{"compound": "NbAlCoNi", "space_group": "Pmmm, #47", "method": "PET-OMat-S (machine-learned potential)", "shear modulus (Hill average) [GPa]": 53.95, "Young's modulus (Hill average) [GPa]": 146.8, "Poisson's ratio (Hill average)": 0.361, "longitudinal speed of sound in a polycrystal [km/s]": 5.797, "transverse speed of sound in a polycrystal [km/s]": 2.706, "elastic Debye temperature [K]": 382.1}
{"compound": "Ga5AlN6", "space_group": "Cm, #8", "method": "GFN1-xTB (tight binding)", "shear modulus (Hill average) [GPa]": 52.03, "Young's modulus (Hill average) [GPa]": 132.5, "Poisson's ratio (Hill average)": 0.274, "Vickers hardness (empirical estimate) [GPa]": 7.857, "longitudinal speed of sound in a polycrystal [km/s]": 5.807, "transverse speed of sound in a polycrystal [km/s]": 3.242}
{"compound": "PtGe (platinum monogermanide)", "space_group": "F-43m, #216", "system": "lattice fixed to that of SnGe", "method": "PET-MAD-S 1.6 (machine-learned potential)", "shear modulus (Hill average) [GPa]": 12.04, "Young's modulus (Hill average) [GPa]": 30.27, "elastic constant C11 [GPa]": 43.13, "elastic constant C12 [GPa]": 9.62, "elastic constant C44 [GPa]": 9.63}
{"compound": "YTaO4", "space_group": "Cmmm", "experimental value": "YTaO4 (P2/c): Young's modulus = 182 GPa (film, nanoindentation)", "method": "SevenNet-0 (machine-learned potential)", "shear modulus (Hill average) [GPa]": 62.83, "Young's modulus (Hill average) [GPa]": 167.1, "Poisson's ratio (Hill average)": 0.330, "longitudinal speed of sound in a polycrystal [km/s]": 6.060, "transverse speed of sound in a polycrystal [km/s]": 3.052, "elastic Debye temperature [K]": 425.8}
{"compound": "diamond-cubic germanium", "experimental value": "shear modulus = 54.8 GPa, Young's modulus = 128 GPa, C11 = 126 GPa (cubic, single crystal), C44 = 68.16 GPa", "method": "vdW-DF", "shear modulus (Hill average) [GPa]": 38.29, "Young's modulus (Hill average) [GPa]": 89.49, "elastic constant C11 [GPa]": 84.18, "elastic constant C44 [GPa]": 45.72}
{"compound": "MnCdSb2S2", "space_group": "Pm, #6", "method": "SevenNet-l3i5 (machine-learned potential)", "shear modulus (Hill average) [GPa]": 15.84, "Young's modulus (Hill average) [GPa]": 40.55, "Poisson's ratio (Hill average)": 0.280, "longitudinal speed of sound in a polycrystal [km/s]": 2.958, "transverse speed of sound in a polycrystal [km/s]": 1.635, "elastic Debye temperature [K]": 193.0}
{"compound": "Ta6AlSiC4", "space_group": "P-6m2", "method": "PET-OMat-S (machine-learned potential)", "shear modulus (Hill average) [GPa]": 137.7, "Young's modulus (Hill average) [GPa]": 344.7, "elastic constant C11 [GPa]": 385.3, "elastic constant C12 [GPa]": 135.4, "elastic constant C13 [GPa]": 166.7, "elastic constant C33 [GPa]": 380.3}
{"compound": "ZrTi3NbN5", "space_group": "I4mm, #107", "method": "PET-OMat-S (machine-learned potential)", "shear modulus (Hill average) [GPa]": 136.3, "Young's modulus (Hill average) [GPa]": 349.3, "elastic constant C11 [GPa]": 445.6, "elastic constant C12 [GPa]": 208.3, "elastic constant C13 [GPa]": 156.2, "elastic constant C33 [GPa]": 470.7}
{"compound": "CaTiO3 (calcium titanate)", "space_group": "Pm-3m, #221", "system": "lattice fixed to that of SrTiO3", "experimental value": "CaTiO3 (perovskite, Pnma): shear modulus = 104 GPa (isotropic aggregate)", "method": "PET-OMAD-S+D3(BJ) (machine-learned potential)", "shear modulus (Hill average) [GPa]": 102.0, "Young's modulus (Hill average) [GPa]": 252.8, "elastic constant C11 [GPa]": 319.8, "elastic constant C12 [GPa]": 82.74, "elastic constant C44 [GPa]": 92.22}
{"compound": "CdCoO2", "space_group": "P4/mmm, #123", "method": "PET-OMat-S (machine-learned potential)", "remark": "not the ground state", "shear modulus (Hill average) [GPa]": 50.16, "Young's modulus (Hill average) [GPa]": 134.7, "elastic constant C11 [GPa]": 213.1, "elastic constant C12 [GPa]": 105.5, "elastic constant C13 [GPa]": 111.5, "elastic constant C33 [GPa]": 203.0}
{"compound": "CsCl-type LuHg", "space_group": "Pm-3m", "method": "MACE-MPA-0 (machine-learned potential)", "shear modulus (Hill average) [GPa]": 29.89, "Young's modulus (Hill average) [GPa]": 78.64, "elastic constant C11 [GPa]": 97.09, "elastic constant C12 [GPa]": 57.97, "elastic constant C44 [GPa]": 39.72, "Poisson's ratio (Hill average)": 0.315}
{"compound": "WMo2C3", "space_group": "P-6m2", "method": "PET-OMAD-S (machine-learned potential)", "shear modulus (Hill average) [GPa]": 225.8, "Young's modulus (Hill average) [GPa]": 553.8, "elastic constant C11 [GPa]": 588.6, "elastic constant C12 [GPa]": 176.2, "elastic constant C13 [GPa]": 188.2, "elastic constant C33 [GPa]": 783.9}
{"compound": "hexagonal cadmium telluride", "experimental value": "CdTe (F-43m): shear modulus = 14.2 GPa, Young's modulus = 38.4 GPa", "method": "r2SCAN+D3(BJ)", "shear modulus (Hill average) [GPa]": 13.45, "Young's modulus (Hill average) [GPa]": 36.47, "elastic constant C11 [GPa]": 60.87, "elastic constant C12 [GPa]": 35.30, "elastic constant C13 [GPa]": 28.55}
{"compound": "BiSbSTe2", "space_group": "R3m, #160", "method": "PET-OMat-S+D3(BJ) (machine-learned potential)", "shear modulus (Hill average) [GPa]": 20.74, "Young's modulus (Hill average) [GPa]": 52.75, "elastic constant C11 [GPa]": 76.40, "elastic constant C12 [GPa]": 23.97, "elastic constant C13 [GPa]": 27.10, "elastic constant C33 [GPa]": 46.37}
{"compound": "InCoTeSe", "space_group": "P3m1, #156", "method": "PET-OMat-S (machine-learned potential)", "shear modulus (Hill average) [GPa]": 16.58, "Young's modulus (Hill average) [GPa]": 42.45, "elastic constant C11 [GPa]": 80.80, "elastic constant C12 [GPa]": 30.90, "elastic constant C13 [GPa]": 18.78, "elastic constant C33 [GPa]": 30.57}
{"compound": "Fe6AlBiN2", "space_group": "Fm-3m, #225", "method": "PET-OMat-S (machine-learned potential)", "shear modulus (Hill average) [GPa]": 59.29, "Young's modulus (Hill average) [GPa]": 145.7}
{"compound": "MgAg2", "space_group": "Immm, #71", "method": "PET-OMat-S (machine-learned potential)", "remark": "doubtful", "shear modulus (Hill average) [GPa]": 16.19, "Young's modulus (Hill average) [GPa]": 45.13, "highest zone-centre vibration of the computed cell [cm⁻¹]": 238.0, "energy relative to the Fd-3m structure [meV/atom]": -106.8, "Poisson's ratio (Hill average)": 0.394, "longitudinal speed of sound in a polycrystal [km/s]": 3.557}
{"compound": "Zr2HfCN2", "space_group": "I4/mmm, #139", "method": "SevenNet-l3i5 (machine-learned potential)", "shear modulus (Hill average) [GPa]": 137.9, "Young's modulus (Hill average) [GPa]": 349.5, "elastic constant C11 [GPa]": 446.1, "elastic constant C12 [GPa]": 203.8, "elastic constant C13 [GPa]": 133.0, "elastic constant C33 [GPa]": 424.5}
{"compound": "AlB2N2P", "space_group": "Cm, #8", "method": "PET-MAD-S 1.6+D3(BJ) (machine-learned potential)", "shear modulus (Hill average) [GPa]": 46.41, "Young's modulus (Hill average) [GPa]": 117.6, "Poisson's ratio (Hill average)": 0.267, "longitudinal speed of sound in a polycrystal [km/s]": 8.018, "transverse speed of sound in a polycrystal [km/s]": 4.520, "elastic Debye temperature [K]": 634.9}
{"compound": "Sr2Sc2CAs2", "space_group": "P-6m2", "method": "SevenNet-l3i5 (machine-learned potential)", "shear modulus (Hill average) [GPa]": 20.78, "Young's modulus (Hill average) [GPa]": 56.07, "elastic constant C11 [GPa]": 85.60, "elastic constant C12 [GPa]": 60.80, "elastic constant C13 [GPa]": 34.43, "elastic constant C33 [GPa]": 128.7}
{"compound": "Mg2SnGeN4", "space_group": "Pc, #7", "method": "PET-MAD-S 1.6 (machine-learned potential)", "shear modulus (Hill average) [GPa]": 77.66, "Young's modulus (Hill average) [GPa]": 196.2}
{"compound": "Pb3ZrNb2O9", "space_group": "Pm, #6", "method": "MACE-MPA-0 (machine-learned potential)", "shear modulus (Hill average) [GPa]": 35.55, "Young's modulus (Hill average) [GPa]": 95.57}
{"compound": "AuAgPb2", "space_group": "Fm-3m, #225", "method": "MACE-MPA-0 (machine-learned potential)", "shear modulus (Hill average) [GPa]": 4.58, "Young's modulus (Hill average) [GPa]": 13.33, "elastic constant C11 [GPa]": 53.11, "elastic constant C12 [GPa]": 49.22, "elastic constant C44 [GPa]": 8.02, "Poisson's ratio (Hill average)": 0.456}
{"compound": "Mg2Zn5S6Se", "space_group": "R3m", "method": "SevenNet-l3i5 (machine-learned potential)", "shear modulus (Hill average) [GPa]": 24.34, "Young's modulus (Hill average) [GPa]": 64.71, "elastic constant C11 [GPa]": 101.7, "elastic constant C12 [GPa]": 45.85, "elastic constant C13 [GPa]": 39.97, "elastic constant C33 [GPa]": 114.2}